Calculated properties

rhombohedral Mg$_{4}$InSb (R-3m), (11-20) surface, 7.1-Å-thick slab by PBEsol → theoretical band gap 0.00 eV
Cd2ZnTe3 (I-4m2), (100) surface, 9.0 Å film by HSE06 → theoretical band gap 2.35 eV
monoclinic ordered GeS$_{0.5}$Se$_{0.5}$ (P2$_{1}$/m), nanosheet, 3-layer-thick film by LDA → theoretical band gap 1.07 eV; vs experimental value: bulk GeS0.5Se0.5 (alloy, Pnma): band gap 1.28 eV (optical absorption)
orthorhombic In$_{2}$GaP$_{3}$ (Imm2) by HSE06@PBE → theoretical band gap 1.82 eV
trigonal CSi$_{3}$ (P3m1), (11-20) surface, 5.1-Å-thick slab by PBE+D3(BJ) → theoretical band gap 0.00 eV
trigonal HfSSe (P3m1), nanosheet, 3-layer-thick film by r2SCAN → theoretical band gap 0.91 eV
tetragonal NbO$_{2}$ (niobium dioxide) (I4$_{1}$/a) by PBE → theoretical band gap 0.24 eV; vs experimental value: NbO2 (distorted rutile, body-centred tetragonal, I41/a): band gap 0.88 eV (film, resistance versus temperature)
cubic C (carbon) (Fd-3m), (111) surface, d$_{slab}$ = 14.4 Å, hydrogen termination by HSE06@PBE → theoretical band gap 3.32 eV; vs experimental value: C (diamond, Fd-3m): band gap 5.45 eV (undoped)